crystal  symmetry  system  measured  functional  volume [Å³/atom]
Sr2CN2F2  P-3m1  -  -  revTPSS  17.1
zinc-blende ZnSe  F-43m  +0.75% uniaxial strain along [110]  unstrained ZnSe (F-43m): volume 22.76 Å³/atom (diffraction)  Stillinger-Weber (force field)  22.8
B$_{2}$GeMgN$_{4}$  I$\bar{4}$2m  ε_[100] = -2.4%, uniaxial  -  MACE-MPA-0 (machine-learned potential)  8.6
SiSrZn$_{3}$  I4mm  -  -  MS-PBEl  19.5
Sr2HfSe4  I4/mmm  -  -  hybrid DFT (HSE06)  29.5
Pt$_{7}$Zr  Fm$\bar{3}$m  -  -  HSE12+SOC  15.6
Y3LuB4  Cm  -  -  r²SCAN+D3(BJ)  17.7
double perovskite Ba$_{2}$O$_{6}$SbY  -  -  -  hybrid DFT (HSE06)  14.9
Al$_{2}$Cu$_{2}$Rh  P3m1  -  -  hybrid DFT (HSE06)  14.5
La$_{3}$MgO  Pm$\bar{3}$m  -  -  MACE-MPA-0 (machine-learned potential)  26.5
Hf$_{2}$W  C2/m  -  -  DFT (r2SCAN)  19.8
YPt2Cu  P4/mmm  -  -  N12  16.5
Nb2RuCo  P4/mmm  -  -  hybrid DFT (HSE06)  14.7
BaCu$_{2}$GeSe$_{4}$  I222  biaxially strained by -1.5% in the (001) plane  -  DFT (r2SCAN)  25.7
Hf2ZrC  C2/m  -  -  MACE-MPA-0 (machine-learned potential)  18.3
HgS$_{4}$Zn$_{3}$  Cm  under 1 GPa  -  DFT (PBEsol)  20.4